Calculated properties

crystal	symmetry	case	theory	remark	result	experimental value
Fe2Al	P-3m1	(0001) surface, 12.7 Å film	v2-sregTM	-	DOS near EF (about ±0.2 eV) 0.576 states/eV per atom; spin polarization ratio near the Fermi energy -14.42 %; max. atomic spin moment ms 2.358 μB	-
trigonal Co-Al compound CoAl₃	P-3m1	-	GGA-PBEsol	-	total magnetic moment per atom 0.09 μ_B/atom	-
NaCl-type tin selenide	-	W on the Sn site, 1 in 16	r2SCAN+rVV10	doubtful: the moment doesn't fit the electron count, so bands are partly filled on this k-mesh	calculated occupied-unoccupied gap 0.000 eV	-
Cu3Ag6Pd3Sn4	Cm	-	BLYP	-	DOS near EF (about ±0.4 eV) 0.330 states/eV per atom	-
cubic La-Ru-Pd compound La₂RuPd(110) surface	Fm-3m	7.5 Å film	HSE06 hybrid DFT	-	DOS near EF (about ±0.2 eV) 0.543 states/eV per atom	-
SiO2	C2/m	Ga substituting for Si (site 2 of 3), 1 in 12	r2SCAN meta-GGA	-	substitution energy 6.30 eV	-
rhombohedral ordered Ga₀.₂₅Al₀.₇₅P₀.₅As₀.₅	R3m	neutral P on the Al site (next to 3 As and 1 P), 32-atom cell, from the pure elements	optPBE-vdW	doubtful: it includes the strain energy of another functional's geometry	E_f 2.88 eV	-
rhombohedral H₃Lu₃Se₂Te	R32	-	PBEsol+D3(BJ)	-	V/N 15.2 A^3/atom	-
hexagonal Mg-Fe-Ga compound Mg₂FeGa₃(10-10) surface	P6₃/mmc	9.0 Å film	HSE06 hybrid DFT	-	calculated energy gap 0.00 eV	-
layered LiMoO2	R-3m	neutral Li-on-Mo antisite, 28-atom cell	r2SCAN meta-GGA	-	avg. 1NN radial relaxation around the defect (+ outward, − inward) -0.098 Å; max. displacement of host atoms 0.227 Å	-
trigonal Mn-Rh-Ga compound MnRh₃Ga₂	P-3m1	neutral Ga monovacancy, 36-atom cell, from the pure elements	BEEF-vdW	doubtful: it includes the strain energy of another functional's geometry	E_f 2.60 eV	-
tetragonal Ir-Cu-Zn compound Ir₂CuZn	P4mm	-	GGA-PBEsol	-	Debye temperature derived from elastic moduli 351.1 K	-
monoclinic PtS₂Se₂Sn	C2/m	-	HSE06+D3	-	calculated direct gap Eg,dir 1.885 eV; median ħω of optical transitions 4.769 eV	-
rhombohedral calcium nickel oxide (CaNiO₃)	R-3c	(11-20) face, 5.3 Å film	r2SCAN meta-GGA	-	average nearest-neighbor distance ⟨dNN⟩ 1.897 Å; film thickness measured between the outermost atomic centers 4.582 Å; smallest interatomic separation 1.744 Å	-
Y5SnS4	I4/m	-	MACE-MPA-0 (machine-learned potential)	-	G_Hill 45.97 GPa; polycrystalline Young's modulus (Hill) 115.1 GPa; elastic modulus C11 176.2 GPa; elastic modulus C12 40.62 GPa; elastic modulus C13 19.15 GPa; elastic modulus C33 185.5 GPa	-
Pd2CuAgBr12	C2/m	-	r2SCAN+D3(BJ)	-	DOS near EF (about ±0.4 eV) 0.440 states/eV per atom; ΔH_mix relative to PdCuBr₆ (C2/m) and PdAgBr₆ (C2/m) 1.674 meV atom⁻¹	-
monoclinic scandium cobalt titanium silicide (ScCoTiSi₂)	C2/m	-	r2SCAN+rVV10	-	DOS near EF (about ±0.4 eV) 0.583 states/eV per atom	-
monoclinic HfS₂Te₂V	P2/m	As on the Te site, 1 in 8	HSE06+D3(BJ)	-	DOS near EF (about ±0.4 eV) 0.304 states/eV per atom; spin polarization ratio near the Fermi energy 31.71 %; total spin moment per cell 5.492 μB; max. atomic spin moment ms 1.734 μB	-
tetragonal yttrium bismuth vanadium oxide (YBiV₂O₈)	I-4m2	(100) face, 3.6 Å film	LDA+U	-	calculated energy gap 3.47 eV	bulk Bi0.5Y0.5VO4 (alloy, I41/amd): band gap = 2.7 eV (diffuse reflectance onset)
monoclinic tin platinum sulfide (Sn₃Pt₂S₁₀)	C2/m	-	rVV10	-	calculated energy gap 0.98 eV	-
hexagonal Mg-Cu compound Mg₅Cu(10-10) surface	P-62m	18.4 Å film	HSE06 hybrid DFT	-	DOS near EF (about ±0.2 eV) 0.333 states/eV per atom	-
Cu4CdHgSn2Te8	Amm2	-	HSEsol	-	calculated energy gap 0.35 eV	-
NbSiC2	Pmn21	-	GGA-PBEsol	-	softest optical mode frequency at q = 0 (negative if unstable) 124.9 cm-1	-
tetragonal Ru-Ga compound RuGa	P4/mmm	neutral Ga monovacancy, under -1.5% of biaxial strain in the (001) plane, 32-atom cell, Ga-rich	SOGGA11	doubtful: it includes the strain energy of another functional's geometry	E_f 2.43 eV	-